PBE+D4 predicts that a freestanding sheet of beta-GaSe in P6_3/mmc, No. 194 (layer count 1) has an ionization energy of 5.84 eV. Experimentally, GaSe (P-6m2) has an ionisation energy of 5.4 eV (ultraviolet photoemission in ultrahigh vacuum).
PBEsol predicts that Si_Ti^0 (8-fold site) in hexagonal Ti5Si3 (simulation box of 32 atoms) has a mean outward shift of the defect site's first shell of neighbours of -0.001 Å and a largest shift of a host atom of 0.091 Å.